{"compound": "Sr₂IrGe", "space_group": "#160", "method": "DFT-LDA", "C33 [GPa]": 36.64, "C44 [GPa]": 2.43, "ν (Hill average)": 0.387}
{"compound": "C6H18B3Cl6N3Pb3", "space_group": "R3c", "method": "r2SCAN+D3(BJ)", "C33 [GPa]": 15.64, "C44 [GPa]": 4.51, "ν (Hill average)": 0.282}
{"compound": "Mo₃GaC₂", "space_group": "#194", "method": "DFT (PBEsol)", "C33 [GPa]": 359.2, "C44 [GPa]": 128.3, "ν (Hill average)": 0.292, "isotropic aggregate VP [km s⁻¹]": 6.716, "transverse elastic wave velocity in the polycrystal [km s⁻¹]": 3.640, "elastic-constant Debye temperature TD [K]": 526.0}
{"compound": "MgZrN₂", "space_group": "#156", "method": "DFT (r2SCAN)", "C33 [GPa]": 353.1, "C44 [GPa]": 36.89, "ν (Hill average)": 0.316, "isotropic aggregate VP [km s⁻¹]": 7.663, "transverse elastic wave velocity in the polycrystal [km s⁻¹]": 3.977, "elastic-constant Debye temperature TD [K]": 567.9}
{"compound": "MgZrRuRh", "space_group": "#111", "method": "DFT (r2SCAN)", "C33 [GPa]": 264.3, "C44 [GPa]": 66.17, "ν (Hill average)": 0.300, "isotropic aggregate VP [km s⁻¹]": 5.588, "transverse elastic wave velocity in the polycrystal [km s⁻¹]": 2.988, "elastic-constant Debye temperature TD [K]": 393.7}
{"compound": "Ta₂GeSeTe", "space_group": "#156", "method": "r2SCAN+D3(BJ)", "C33 [GPa]": 67.24, "C44 [GPa]": 16.86, "ν (Hill average)": 0.265}
{"compound": "CrV2ZnN", "space_group": "P4/mmm", "system": "on the lattice of CrFe2ZnN", "method": "DFT (r2SCAN)", "remark": "doubtful", "C33 [GPa]": 317.9, "C44 [GPa]": 77.87, "maximum atom-resolved spin moment [μB]": 1.745, "ν (Hill average)": 0.314, "isotropic aggregate VP [km s⁻¹]": 6.924, "transverse elastic wave velocity in the polycrystal [km s⁻¹]": 3.609}
{"compound": "GdAgOS", "space_group": "#129", "method": "DFT (r2SCAN)", "C33 [GPa]": 110.1, "C44 [GPa]": 26.07, "maximum atom-resolved spin moment [μB]": 6.917, "ν (Hill average)": 0.308, "isotropic aggregate VP [km s⁻¹]": 4.292, "transverse elastic wave velocity in the polycrystal [km s⁻¹]": 2.261}
{"compound": "SbBr3", "space_group": "P-31m", "method": "DFT-LDA", "C33 [GPa]": 21.85, "C44 [GPa]": 5.06, "ν (Hill average)": 0.296}
{"compound": "Ca₆SiGeO₂", "space_group": "#123", "method": "HISS", "C33 [GPa]": 143.5, "C44 [GPa]": 57.61, "ν (Hill average)": 0.161, "isotropic aggregate VP [km s⁻¹]": 6.926, "transverse elastic wave velocity in the polycrystal [km s⁻¹]": 4.404, "elastic-constant Debye temperature TD [K]": 524.4}
{"compound": "La₄Al₂O", "space_group": "#139", "system": "constrained to the La₄In₂O lattice", "method": "DFT (PBEsol)", "C33 [GPa]": 53.63, "C44 [GPa]": 9.72, "ν (Hill average)": 0.327, "isotropic aggregate VP [km s⁻¹]": 3.713, "transverse elastic wave velocity in the polycrystal [km s⁻¹]": 1.883, "elastic-constant Debye temperature TD [K]": 205.1}
{"compound": "NbWMoSe6", "space_group": "P3m1", "method": "rVV10", "C33 [GPa]": 53.13, "C44 [GPa]": 13.94, "ν (Hill average)": 0.254}
{"compound": "BaMgAu", "space_group": "#129", "method": "DFT (PBEsol)", "C33 [GPa]": 20.70, "C44 [GPa]": 14.41, "ν (Hill average)": 0.314, "isotropic aggregate VP [km s⁻¹]": 2.388, "transverse elastic wave velocity in the polycrystal [km s⁻¹]": 1.243, "elastic-constant Debye temperature TD [K]": 135.2}
{"compound": "NaYIn₂Cl₆", "space_group": "#146", "method": "DFT (PBEsol)", "C33 [GPa]": 16.82, "C44 [GPa]": 7.94, "ν (Hill average)": 0.354, "isotropic aggregate VP [km s⁻¹]": 2.818, "transverse elastic wave velocity in the polycrystal [km s⁻¹]": 1.339, "elastic-constant Debye temperature TD [K]": 146.8}
{"compound": "Nb₃Se₄", "space_group": "#176", "method": "DFT (PBEsol)", "C33 [GPa]": 173.9, "C44 [GPa]": 67.36, "ν (Hill average)": 0.259, "isotropic aggregate VP [km s⁻¹]": 4.753, "transverse elastic wave velocity in the polycrystal [km s⁻¹]": 2.711, "elastic-constant Debye temperature TD [K]": 324.3}
{"compound": "ZrNiCuSi₂", "space_group": "#119", "method": "DFT (r2SCAN)", "C33 [GPa]": 288.9, "C44 [GPa]": 106.8, "ν (Hill average)": 0.270, "isotropic aggregate VP [km s⁻¹]": 6.767, "transverse elastic wave velocity in the polycrystal [km s⁻¹]": 3.799, "elastic-constant Debye temperature TD [K]": 524.0}
{"compound": "RhCu2Al3", "space_group": "P-3m1", "method": "BEEF-vdW", "C33 [GPa]": 276.9, "C44 [GPa]": 49.83, "ν (Hill average)": 0.315, "isotropic aggregate VP [km s⁻¹]": 5.856, "transverse elastic wave velocity in the polycrystal [km s⁻¹]": 3.046, "elastic-constant Debye temperature TD [K]": 425.9}
{"compound": "MgCd₅Se₂Te₄", "space_group": "#156", "method": "DFT (PBEsol)", "C33 [GPa]": 72.08, "C44 [GPa]": 11.32, "ν (Hill average)": 0.359, "isotropic aggregate VP [km s⁻¹]": 3.362, "transverse elastic wave velocity in the polycrystal [km s⁻¹]": 1.575, "elastic-constant Debye temperature TD [K]": 166.8}
{"compound": "Co₂AgSn₄", "space_group": "#166", "method": "hybrid DFT (HSE06)", "C33 [GPa]": 167.8, "C44 [GPa]": 44.82, "ν (Hill average)": 0.304, "isotropic aggregate VP [km s⁻¹]": 4.219, "transverse elastic wave velocity in the polycrystal [km s⁻¹]": 2.238, "elastic-constant Debye temperature TD [K]": 277.2}
{"compound": "nickel disulfide", "space_group": "#186", "method": "rVV10", "C33 [GPa]": 49.65, "C44 [GPa]": 7.90, "ν (Hill average)": 0.322}
{"compound": "In4B2Sb3As3", "space_group": "P-4m2", "method": "DFT (r2SCAN)", "C33 [GPa]": 99.63, "C44 [GPa]": 32.44, "ν (Hill average)": 0.307, "empirical Vickers hardness estimate [GPa]": 4.095, "isotropic aggregate VP [km s⁻¹]": 4.122, "transverse elastic wave velocity in the polycrystal [km s⁻¹]": 2.175}
{"compound": "V₂Mn₄GeSi", "space_group": "#123", "method": "HSE12", "C33 [GPa]": 448.2, "C44 [GPa]": 24.24, "ν (Hill average)": 0.399, "isotropic aggregate VP [km s⁻¹]": 6.668, "transverse elastic wave velocity in the polycrystal [km s⁻¹]": 2.739, "elastic-constant Debye temperature TD [K]": 412.5}
{"compound": "C40 niobium disilicide", "method": "DFT (r2SCAN)", "C33 [GPa]": 468.6, "C44 [GPa]": 144.2, "ν (Hill average)": 0.176, "isotropic aggregate VP [km s⁻¹]": 8.260, "transverse elastic wave velocity in the polycrystal [km s⁻¹]": 5.179, "elastic-constant Debye temperature TD [K]": 695.3, "experimental value": "C33 468 GPa (single crystal, resonant ultrasound spectroscopy), C44 145.3 GPa (single crystal, resonant ultrasound spectroscopy), Poisson's ratio 0.18 (single crystal, isotropic average of resonant ultrasound elastic constants), Debye temperature 608 K (calorimetric, low-temperature specific heat)"}
{"compound": "Hf₂AlC MAX phase", "method": "N12", "C33 [GPa]": 265.5, "C44 [GPa]": 103.5, "ν (Hill average)": 0.209, "isotropic aggregate VP [km s⁻¹]": 5.426, "transverse elastic wave velocity in the polycrystal [km s⁻¹]": 3.292, "elastic-constant Debye temperature TD [K]": 429.0}
{"compound": "KBrF6", "space_group": "R-3m", "method": "AM05", "C33 [GPa]": 34.32, "C44 [GPa]": 4.51, "ν (Hill average)": 0.349, "isotropic aggregate VP [km s⁻¹]": 2.899, "transverse elastic wave velocity in the polycrystal [km s⁻¹]": 1.397, "elastic-constant Debye temperature TD [K]": 185.1}
{"compound": "LiCd₂GaTe₄", "space_group": "#121", "system": "constrained to the LiCd₂InTe₄ lattice", "method": "DFT (PBEsol)", "C33 [GPa]": 42.05, "C44 [GPa]": 18.61, "ν (Hill average)": 0.290, "isotropic aggregate VP [km s⁻¹]": 3.009, "transverse elastic wave velocity in the polycrystal [km s⁻¹]": 1.637, "elastic-constant Debye temperature TD [K]": 168.9}
{"compound": "Ca2SnO4", "space_group": "I4/mmm", "system": "at 16 GPa", "method": "WC", "C33 [GPa]": 369.3, "C44 [GPa]": 62.70, "ν (Hill average)": 0.312, "isotropic aggregate VP [km s⁻¹]": 7.892, "transverse elastic wave velocity in the polycrystal [km s⁻¹]": 4.124, "elastic-constant Debye temperature TD [K]": 590.2}
{"compound": "InGa₂AlSb₄", "space_group": "#82", "method": "DFT (PBEsol)", "C33 [GPa]": 74.57, "C44 [GPa]": 35.12, "ν (Hill average)": 0.267, "empirical Vickers hardness estimate [GPa]": 4.156, "isotropic aggregate VP [km s⁻¹]": 4.046, "transverse elastic wave velocity in the polycrystal [km s⁻¹]": 2.281}
{"compound": "Ru₂CuNiAl₄", "space_group": "#99", "method": "DFT (PBEsol)", "C33 [GPa]": 213.3, "C44 [GPa]": 112.6, "ν (Hill average)": 0.307, "isotropic aggregate VP [km s⁻¹]": 6.364, "transverse elastic wave velocity in the polycrystal [km s⁻¹]": 3.358, "elastic-constant Debye temperature TD [K]": 478.0}
{"compound": "Ca₂SrUO₆", "space_group": "#148", "method": "DFT (PBEsol)", "C33 [GPa]": 146.4, "C44 [GPa]": 45.37, "ν (Hill average)": 0.295, "isotropic aggregate VP [km s⁻¹]": 5.508, "transverse elastic wave velocity in the polycrystal [km s⁻¹]": 2.971, "elastic-constant Debye temperature TD [K]": 395.8}
{"compound": "VCrGaC", "space_group": "#164", "method": "DFT (PBEsol)", "C33 [GPa]": 345.5, "C44 [GPa]": 157.7, "ν (Hill average)": 0.225, "isotropic aggregate VP [km s⁻¹]": 7.436, "transverse elastic wave velocity in the polycrystal [km s⁻¹]": 4.428, "elastic-constant Debye temperature TD [K]": 653.2}
{"compound": "Be₂CuGaTe₄", "space_group": "#121", "method": "hybrid DFT (HSE06)", "C33 [GPa]": 88.72, "C44 [GPa]": 43.40, "ν (Hill average)": 0.247, "isotropic aggregate VP [km s⁻¹]": 4.271, "transverse elastic wave velocity in the polycrystal [km s⁻¹]": 2.477, "elastic-constant Debye temperature TD [K]": 280.5}